EAM (force field) predicts that intermetallic Fe6PtNi in P4/mmm, tetragonal (biaxial ε_∥ = +2%, (001) plane) (remark: doubtful: it relaxed to a cell whose proportions differ from the given one's by over 8%) has a V/N of 12 Å³/atom. GGA-PBEsol gives NbW3S8 (niobium tungsten sulfide) in Pmm2, orthorhombic (at a pressure of 8 GPa) a DOS within ~0.4 eV of E_F of 0.221 states/eV per atom. PBE0 gives Cs2CaV4O12 (cesium calcium vanadium oxide) in P4/mmm, tetragonal a computed direct gap E_g,dir of 4.732 eV. In experiments on NaNO3 (R-3c) at ambient pressure, the volume is 12.69 Å³/atom (diffraction). r2SCAN meta-GGA gives nitratine (NaNO3) in R-3c (at 8 GPa) a V/N of 10 Å³/atom.